Simulation summary

With GGA-PBE, we obtain for Ni2Cu3Co3 (space group P-6m2) a mean atomic volume of 12.3 Å3/atom.
Calculations on Sn3GeSe8 (space group P-3m1) with PBE+D3(BJ) yield an a of 3.788 Å, a c lattice constant of 23.84 Å, a crystal density of 5.944 g/cm^3 and an average nearest-neighbor distance of 2.696 Å.
In the lab, Mg2Ge (Fm-3m) shows a shear modulus of 46.9 GPa (single crystal, isotropic average of measured single-crystal elastic constants), a C11 of 117.9 GPa (sound velocities), a C12 of 23 GPa (sound velocities) and a C44 of 46.5 GPa. With MACE-MPA-0 (machine-learned potential), we obtain for antifluorite Mg<sub>2</sub>Ge (space group #225) a G<sub>Hill</sub> of 33.49 GPa, an E<sub>VRH</sub> of 82.53 GPa, a c<sub>11</sub> of 99.36 GPa, a c<sub>12</sub> of 27.36 GPa, a c<sub>44</sub> of 31.91 GPa and a ν<sub>VRH</sub> of 0.232.
Calculations on SnSi11 (space group P3m1) (-1.5% biaxial strain in the (0001) plane) with r²SCAN yield a DOS near E<sub>F</sub> (about ±0.4 eV) of 0.065 states/eV per atom, a strain-induced change in total energy of 6.703 meV/atom and a ⟨σ<sub>∥</sub>⟩ (tension positive) of -3.459 GPa.
With GGA-PBEsol, we obtain for hexagonal CdS (+3% uniaxial strain along [11-20], other dimensions held) an average nearest-neighbor distance of 2.540 Å, a distance from cadmium to the closest atom in its first coordination shell of 2.540 Å and a longest Cd–X distance (X = first-shell neighbor) of 2.547 Å.
Calculations on SnSi<sub>2</sub> (space group #164) with LDA yield a mean atomic volume of 23.4 Å3/atom.
With PET-OMat-S (machine-learned potential), we obtain for Sn2GePb5 (space group P3m1) (-0.75% uniaxial strain along [0001]) a mean atomic volume of 39.1 Å3/atom.
Calculations on cubic Sr2NiWO6 (space group Fm-3m) with AM05 yield a net magnetic moment μ of 0.20 μB per atom.
With GGA-PBE, we obtain for Al<sub>7</sub>As<sub>4</sub>Sb<sub>3</sub> (space group #160) (-1.5% biaxial strain in the (0001) plane) a hole effective mass m<sub>h</sub>* harmonically averaged over directions of 0.257 mₑ, a strain-induced change in total energy of 4.912 meV/atom and a ⟨σ<sub>∥</sub>⟩ (tension positive) of -2.005 GPa.
With GFN1-xTB (tight binding), we obtain for cubic GaN (+1.5% uniaxial strain along [111]) a strain-induced change in total energy of 1.507 meV/atom and a uniaxial normal stress (compression negative) of 2.480 GPa.
Calculations on a 2D slab of MgGe<sub>2</sub>O<sub>3</sub> with LDA yield an ionisation energy of 4.94 eV.
Calculations on RuNiAl<sub>3</sub> (space group #107) (at 5 GPa) with PW91 yield a DOS near E<sub>F</sub> (about ±0.2 eV) of 0.314 states/eV per atom.